First-principles data

At the DFT (PBEsol) level, In3Ga3Sb2P4 in Cm (+1.6% biaxial strain in the (001) plane) shows a theoretical band gap of 0.00 eV.
According to OFR2, CrC2 in P6/mmm (remark: not the ground state) has a density of states within about 0.2 eV of the Fermi level of 0.375 states/eV per atom, a mean Fermi velocity of 4.046 10⁵ m/s, a spin polarisation near the Fermi level of -1.31 % and a largest spin moment on one atom of 2.220 μB.
At the r2SCAN meta-GGA level, Rb2Au2Se3S in Amm2 shows a volume of 29.2 Å³ per atom.
According to DFT (PBEsol), MgCO3 in P321 (-2% uniaxial strain along [0001]) has an energy relative to the unstrained cell of 1.927 meV/atom and a uniaxial stress, positive in tension of -2.916 GPa.
At the DFT (PBEsol) level, Rb2Li2SnO4 in C2/m (remark: without LO-TO splitting) shows a highest zone-center phonon frequency of 636 cm⁻¹.
At the SevenNet-l3i5 (machine-learned potential) level, PdTl2Cl6 in Fm-3m (remark: without LO-TO splitting) shows a highest zone-center phonon frequency of 296 cm⁻¹.
According to DFT (PBEsol), ScTaGa in P4/nmm has a formation energy of -0.40 eV per atom.
At the DFT-LDA level, ordered SnS0.5Te1.5 in P-3m1 shows a density of states within about 0.4 eV of the Fermi level of 0.561 states/eV per atom.
At the rev-vdW-DF2 level, Ti2Co in I4/mmm shows a volume of 13.9 Å³ per atom. Measurements on Ti2Co (Fd-3m) find a volume of 12.70 Å³/atom (diffraction).
According to DFT (PBEsol), ZnAl2SiN4 in Pm has a lowest optical phonon at the zone centre (negative if imaginary) of 152.8 cm⁻¹.
According to mTASK, Hf2SSe3 in Pm has a hole mass (harmonic mean over directions) of 0.335 m_e.
At the HSE06 hybrid DFT level, Cd3SnTe4 in I-42m (remark: doubtful) shows a mean electron effective mass of 0.26 electron masses.
According to r2SCAN meta-GGA, CsCdP in P4/nmm has a formation energy of -0.47 eV per atom.
At the BEEF-vdW level, Sr2PtH4 in I4/mmm shows a formation energy of -0.61 eV per atom.
According to DFT-LDA, HfSe in F-43m has a density of states within about 0.2 eV of the Fermi level of 1.341 states/eV per atom, a mean Fermi velocity of 2.865 10⁵ m/s and an energy relative to the P-6m2 structure of 959.0 meV/atom.
According to HSE06 hybrid DFT, Sr3Ca3SiS8 in R-3m has a theoretical band gap of 2.14 eV.
At the DFT (PBEsol) level, ordered HgSe0.5Te0.5 in I-42d (remark: without LO-TO splitting) shows a highest zone-center phonon frequency of 166 cm⁻¹.
At the r2SCAN+SOC level, SrSc2O4 in Ama2 ((010)-plane biaxial strain: +1%, cell clamped out of plane) shows a theoretical smallest direct gap of 4.116 eV.
At the r2SCAN meta-GGA level, Re2CoSn3 in Cmmm shows a density of 11.35 g/cm³, a mean distance to the nearest neighbour of 2.659 Å, a lattice constant a of 5.282 Å, a lattice constant b of 9.730 Å, a lattice constant c of 4.485 Å and a mean distance from the Re site to its 10 nearest neighbours of 2.742 Å.
At the PET-OMAD-S (machine-learned potential) level, TiPdGe in P6_3/mmc shows a lowest optical phonon at the zone centre (negative if imaginary) of 80.99 cm⁻¹.
According to DFT (PBEsol), CsBH4 in F-43m has a static dielectric constant of 5.0.
According to optB88-vdW, LaScC in Pmmn has a density of states within about 0.2 eV of the Fermi level of 1.042 states/eV per atom.
According to r2SCAN meta-GGA, CuP in Cmcm has a Drude plasma energy (mean over directions) of 6.734 eV and a resistivity times mean free path, ρλ (mean over directions) of 9.663 10⁻¹⁶ Ω m².
According to PET-MAD-S 1.6 (machine-learned potential), In4Al3P6As in Cm (remark: without LO-TO splitting) has a highest zone-center phonon frequency of 434 cm⁻¹.
At the DFT (PBEsol) level, TiTaMo2 in Pmmm shows a resistivity at 300 K of 15.4 μΩ cm.
At the SevenNet-0+D3(BJ) (machine-learned potential) level, Cs2Cd2SSe2 in C2/m (+1% equibiaxial strain in (100)) (remark: without LO-TO splitting) shows a highest zone-center phonon frequency of 286 cm⁻¹.
At the GW (G0W0@HSE06) level, Rb2NaInCl6 in Fm-3m shows a theoretical smallest direct gap of 6.446 eV and a median energy of the optical transitions of 13.11 eV.
At the TPSSh level, Au2CdSiTe4 in I-4 shows a theoretical smallest direct gap of 0.416 eV.
According to HSE06 hybrid DFT, Ta3RuN4 in P-3m1 has a density of states within about 0.2 eV of the Fermi level of 0.555 states/eV per atom.
According to DFT (PBEsol), B20 NiSi in P2_13 has a bulk modulus of 200 GPa. In experiments on it, the bulk modulus is 161 GPa (powder, diamond anvil cell XRD at room temperature).
According to DFT (PBEsol), Ba4Tl3InAs4 in Cm has a mean distance from As to its 6 nearest neighbours of 3.057 Å.
According to PET-MAD-S 1.6 (machine-learned potential), AgAt in F-43m has a volume of 38.1 Å³ per atom.